With HSE06, we obtain for As1 Ru1 Se1 [No. 14] (lattice fixed to that of FeAsSe) an avg. NN distance r_NN of 2.352 Å and an average nearest-neighbor distance at the 6-coordinate Ru site of 2.367 Å.

Measurements on unstrained MnGe (cubic B20 (FeSi type), P213) find a saturation moment per atom of 1 μB (ceramic, high-field magnetisation). With PBEsol, we obtain for B20-type MnGe (+1.5% uniaxial strain parallel to [001]) a magnetic moment per atom of 0.95 Bohr magnetons per atom.

Calculations on PdCoO2 delafossite with HSE06 yield a V/N of 10.2 A^3/atom.

Calculations on Cd1 Zn5 [No. 189] with vdW-DF2 yield a calculated E_gap of 0.00 eV.

With TASK, we obtain for Ag1 Al1 S2 [No. 156] (+4.5% shear deformation between [1-100] and [0001]) a directional harmonic mean hole mass ⟨1/m_h*⟩⁻¹ of 0.767 m0.

Calculations on As1 Cs1 In1 [No. 12] with MACE-MPA-0 (machine-learned potential) yield a V/N of 36.7 A^3/atom.

With PBEsol, we obtain for InGa2 [I4/mmm] a D(E) averaged from about 0.2 eV below to about 0.2 eV above E_F of 0.373 states/eV per atom and an average electron speed at the Fermi level of 11.90 10⁵ m/s.

With MEAM (force field), we obtain for Fe7 Mn1 [No. 139] (+5.4% shear deformation between [100] and [001]) a strain energy per atom of 12.45 meV atom⁻¹ and a shear stress of 6.277 GPa.

Calculations on Mn1 Pb1 Sr1 [No. 129] with PBEsol (remark: not the ground state; without LO-TO splitting) yield a maximum zone-center phonon frequency (no LO-TO splitting) of 170 cm^-1.

Calculations on C4 Cr1 Si1 Ti2 [No. 156] with PET-OMat-S (machine-learned potential) yield an elastic constant C44 of 58.68 GPa, a ν (Hill average) of 0.329, a longitudinal sound velocity v_l (polycrystalline) of 8.113 km/s, an isotropic aggregate V_S of 4.093 km/s and a Θ_D (elastic) of 598.1 K.

Calculations on Sn5SiC4 [Cm] with PBEsol yield a D(E) averaged from about 0.2 eV below to about 0.2 eV above E_F of 0.333 states/eV per atom.

Calculations on In4GaAs4Sb [R3m] with PET-OMAD-S (machine-learned potential) yield an elastic constant C44 of 22.48 GPa, a ν (Hill average) of 0.287, a Vickers hardness (empirical model) of 3.936 GPa, a longitudinal sound velocity v_l (polycrystalline) of 3.958 km/s, an isotropic aggregate V_S of 2.162 km/s and a Θ_D (elastic) of 235.6 K.